Simulation summary

- Li2HgBr4 (I-42m), at 1 GPa: PBEsol static dielectric constant 7
- ordered Sn₀.₂₅Ge₀.₇₅ (P-4m2), (001) biaxial strain, ε = -0.5%: TPSS computed band gap 0.0 eV
- Al₂GaN₃ (Cmc2₁), using the InAl₂N₃ cell parameters: MGGAC computed smallest direct gap 3.574 eV; vs measured: Al2GaN3 (alloy, P63mc): band gap = 4.87 eV (film, optical transmittance and reflectance)
- AlGaF6 (R-3): HSE06 volume 12 Å³/atom
- MgSbSe2I (C2/m): AK13 mean electronic relative permittivity 6.639, long-wavelength refractive index (mean over directions) 2.577
- CoPtSi (F-43m): PBEsol (remark: without LO-TO splitting) highest zone-center phonon frequency 388 cm-1
- Zn₆S₅Se (C2/m): PET-MAD-S 1.6 (machine-learned potential) lowest optical phonon at the zone centre (negative if imaginary) -66.60 cm⁻¹
- HgCd₃STe₃ (P3m1), under uniaxial strain of -0.5% in the [11-20] direction: PET-MAD-S 1.6 (machine-learned potential) volume 33 Å³/atom
- PdTa (P4/nmm), (001) biaxial strain, ε = -3%: HSE06 (remark: doubtful) mean Fermi velocity 6.282 10⁵ m/s
- ZnCdSi₂As₄ (I-4), under biaxial strain of +2% in the (100) plane, other dimensions fixed: r2SCAN computed band gap 1.0 eV
- Ga₂InZnBa (Imm2): PBEsol formation energy -0.4 eV/atom
- magnesium sesquicarbide (Mg₂C₃) (Pnnm): rev-vdW-DF2 volume 13 Å³/atom